At the HSE06 level, the (100) surface of Mg2C3 [Pnnm] (10.5 Å film) shows a VBM depth below vacuum of 5.12 eV.
According to r2SCAN+D3(BJ)-ATM, W on the Ti site (W_Ti) in Ti3AuH3 [No. 223] (substituted fraction x = 1/12) has a density of states within about 0.4 eV of the Fermi energy of 0.511 states/eV per atom.
According to GAM, Nb2W2Ge3Si5 [Pmm2] has a density of states within about 0.4 eV of the Fermi energy of 0.259 states/eV per atom.
At the HSE06+D3 level, a two-dimensional (2D) nanosheet of InSe3 [No. 1] (2-layer stack) (remark: doubtful) shows a VBM depth below vacuum of 5.44 eV.
According to PBEsol, a (110)-oriented surface of eta-trimanganese dinitride (slab thickness = 4.0 Å) (remark: not the ground state) has a surface formation energy of 1.15 J m⁻².
At the HSE06 level, a neutral Se-on-S antisite (3-fold site) in Mg3Pb3S4Se2 [C2] (36-atom cell) shows a computed maximum bandgap in the neighbourhood of the Fermi energy of 1.764 eV and a computed gap between the highest occupied and lowest unoccupied levels of 1.764 eV.
At the r2SCAN level, Li2TlAsS4 [No. 121] shows a Hill shear modulus of 14.27 GPa, a VRH Young's modulus of 37.09 GPa, a c11 of 58.15 GPa, a c12 of 30.53 GPa, a c13 of 19.97 GPa and a c33 of 34.77 GPa.
At the HSE06 level, a (11-20)-oriented surface of BaRh2Zn [No. 166] (slab thickness = 8.8 Å) (remark: doubtful: it includes the strain energy of another functional's geometry) shows a surface formation energy of 1.03 J m⁻².
At the r2SCAN+rVV10 level, Sc on the Fe site (Sc_Fe) (site 1 of 2) in ferrosoferric oxide (Fe3O4) [No. 38] (substituted fraction x = 1/18) shows a density of states within about 0.4 eV of the Fermi energy of 0.235 states/eV per atom, a spin polarization near the Fermi level of -14.29 %, a total magnetization of the cell of 5.011 μB and a maximum local spin moment of 3.894 μB.
At the HSE06 level, a (001)-oriented surface of copper(II) hexafluorozirconate (CuZrF6) [No. 12] (slab thickness = 12.4 Å) (remark: doubtful) shows a VBM depth below vacuum of 10.28 eV.
At the r2SCAN level, Zr4MoGa3 [I4/mcm] shows an enthalpy of formation of -0.54 eV per atom.
According to r2SCAN+D4, La3Se4 [No. 220] has a density of states within about 0.4 eV of the Fermi energy of 0.718 states/eV per atom.
At the r2SCAN level, the (110) surface of PdSeI2 [P-1] (10.7 Å film) shows a VBM depth below vacuum of 5.91 eV.
According to PET-OMat-S (machine-learned potential), Ge substituting for Ga in Co7Ga [Fm-3m] (1 in 4) has a substitution energy of 0.04 eV.
At the TASK level, W on the Sc site (W_Sc) (next to 9 Ag and 1 Au) in Sc2AuAg3 [No. 99] (substituted fraction x = 1/8) shows a density of states within about 0.4 eV of the Fermi energy of 0.321 states/eV per atom.
Experimentally, V3Ir (Pm-3n) has a volume of 13.70 Å³/atom (diffraction). According to r2SCAN, A15 V3Ir has an atomic volume of 13.5 A^3/atom.
At the PBEsol level, La on the Sr site (La_Sr) in SrCoGa5 [No. 123] (substituted fraction x = 1/4) shows a substitution energy of -1.19 eV.
According to PET-OMAD-S (machine-learned potential), Ca4AgCuN2 [Amm2] has a Hill shear modulus of 30.97 GPa, a VRH Young's modulus of 77.47 GPa, a νH of 0.251, a longitudinal sound velocity vl (polycrystalline) of 4.886 km/s, an aggregate shear-wave velocity VS of 2.817 km/s and a Debye characteristic temperature from elastic data of 348.2 K.
According to PBEsol, Li2Sc2Ti3RuO12 [No. 1] has an atomic volume of 10.1 A^3/atom.
According to LAK, AuB [No. 69] has an optical reflectivity at a wavelength of 589 nm of 44.36 %, a refractive index at 589 nm of 1.096, a k at 589 nm of 1.867, a refractive index at 193 nm of 1.767 and a k at 193 nm of 1.750.
At the r2SCAN level, a (110) film of HfTiNbSn (about 12 Å thick, with Pb for the outermost Sn) shows a WF of 4.38 eV.
At the SevenNet-l3i5+D3(BJ) (machine-learned potential) level, Ga6Se5S [No. 8] shows a lowest zone-center optical phonon frequency (negative if imaginary) of 47.57 1/cm.
According to MS-PBEl, the (0001) surface of SnTe2 [P-3m1] (17.1 Å film) (remark: doubtful: it includes the strain energy of another functional's geometry) has a surface formation energy of 0.03 J m⁻².
At the r2SCAN+rVV10 level, a neutral vacant Te site (Va_Te) (next to 3 Cd and 3 Pb) in Pb2CdTe3 [No. 164] (supercell size: 24 atoms) shows a total magnetization of the cell of 0.000 μB and a maximum local spin moment of 0.000 μB.